In the lab, unstrained SnS2 (P-3m1) shows a highest zone-centre phonon of 339 cm⁻¹ (single crystal, room-temperature far-infrared reflectivity). At the PBE+D3(BJ) level, 2H-SnS2 (+1.8% [1-100]/[0001] shear strain) (remark: without LO-TO splitting) shows a highest optical phonon frequency at Γ of 335 cm-1.